First-principles data

Formula & Symmetry & Case & measured & Functional & Remark & Result \\
\hline
Ag8Cu & - & (001)-oriented slab, ~11 Å thick ({311} of the parent cubic lattice) & - & AM05 & - & DOS within ~0.2 eV of EF 0.282 states/eV per atom \\
Bi3S4Sb3Te5 & P1 & Pb-on-Bi substitution (Pb_Bi) (next to 3 S and 3 Te), 1 in every 6 substituted & - & optB88-vdW & - & calculated largest eigenvalue gap in the neighborhood of the Fermi level 0.471 eV; calculated HOMO-LUMO energy gap ΔEHL 0.000 eV \\
In3GaN2As2 & Amm2 & neutral As vacancy, 32-atom cell & - & DFT-LDA & - & DOS within ~0.4 eV of EF 0.196 states/eV per atom \\
BrHIn & C2/m & (001) surface plane, 17.9 Å thick & - & HSE03 & - & calculated bandgap energy 2.61 eV \\
AgF6GaRb & C2 & (100) surface plane, 11.5 Å thick & - & HSE06 hybrid DFT & doubtful: the gap is so narrow that the bands may be crossed or inverted & calculated bandgap energy 0.08 eV \\
Br2Cl4Rb2Ti & I4/mmm & (101) surface plane, 11.7 Å thick & - & DFT-LDA & - & ionization energy 6.57 eV \\
PtSi & I4/mcm & - & PtSi (Pnma): volume 14.79 Å³/atom (diffraction) & SevenNet-l3i5 (machine-learned potential) & - & atomic volume 20.2 Å³/atom \\
Sb6S2Se2Te5 & C2/m & As substituting for Se, 25% As & - & r2SCAN+D3(BJ) & - & b 4.186 Å; c lattice constant 10.39 Å; average distance from the dopant site to its 6 nearest neighbors 2.954 Å; change in average atomic volume -0.216 % \\